Computed values

With r2SCAN+U, we obtain for InO3V (C2) an average volume per atom of 11.7 Å3/atom.
Calculations on Mn2O4Zr (P4_122) with r2SCAN+U yield an average volume per atom of 12.8 Å3/atom.
With r²SCAN, we obtain for KO8Tc4 (C2/m) an average volume per atom of 11.7 Å3/atom.
With r2SCAN+rVV10, we obtain for BiLaO2 (R-3m) an average volume per atom of 21.0 Å3/atom.
Calculations on YCrNbO6 (Pna21) with r2SCAN+U yield an average volume per atom of 11.5 Å3/atom.
Calculations on NO4Zr (P2_1/m) with r2SCAN+rVV10 yield an average volume per atom of 12.1 Å3/atom.
In experiments on CuI (F-43m), the volume is 29.08 Å³/atom (diffraction). With r²SCAN, we obtain for gamma-CuI (F-43m) an average volume per atom of 27.3 Å3/atom.
With r²SCAN, we obtain for MoO5Zn3 (P3) an average volume per atom of 11.6 Å3/atom.
Calculations on Ba2F6Ti (Pbca) with r2SCAN+U yield an average volume per atom of 16.3 Å3/atom.
With r2SCAN+rVV10, we obtain for Ag2CoS3Zn (Pm) an average volume per atom of 17.4 Å3/atom.
With r2SCAN+rVV10, we obtain for OSe3Zr2 (C2/m) an average volume per atom of 21.5 Å3/atom.
Calculations on K3Mg3Co5Ir4O24 (P312) with r2SCAN+rVV10 yield an average volume per atom of 14.3 Å3/atom.
Calculations on Al3Si (Pmma) with r²SCAN yield an average volume per atom of 17.1 Å3/atom.
Calculations on Sb4Ta3 (C2/m) with r2SCAN+rVV10 yield an average volume per atom of 21.8 Å3/atom.
Calculations on MgNi4S5 (I4/mmm) with r2SCAN+rVV10 yield an average volume per atom of 18.8 Å3/atom.
Experiment gives Cd2Nb2O7 (Fd-3m) a volume of 12.67 Å³/atom (diffraction). Calculations on Cd2Nb2O7 (Fd-3m) with r²SCAN yield an average volume per atom of 12.8 Å3/atom.
Calculations on Ca2Mg4NiSe7 (R-3m) with r²SCAN yield an average volume per atom of 21.4 Å3/atom.
With r²SCAN, we obtain for As4Si3 (P-43m) an average volume per atom of 21.6 Å3/atom.
Calculations on Ba5O11Ru2 (C2/c) with r²SCAN yield an average volume per atom of 15.5 Å3/atom.
With r2SCAN+rVV10, we obtain for S4TiW (Cm) an average volume per atom of 18.7 Å3/atom.
Calculations on HfNbNi2 (P21/m) with r²SCAN yield an average volume per atom of 15.2 Å3/atom.
With r2SCAN+rVV10, we obtain for AgAsInO5 (P2_12_12_1) an average volume per atom of 13.4 Å3/atom.
Calculations on SrMnGa2O6 (Pnma) with r2SCAN+U yield an average volume per atom of 12.8 Å3/atom.
With r²SCAN, we obtain for Si2Y5 (P1) an average volume per atom of 27.1 Å3/atom.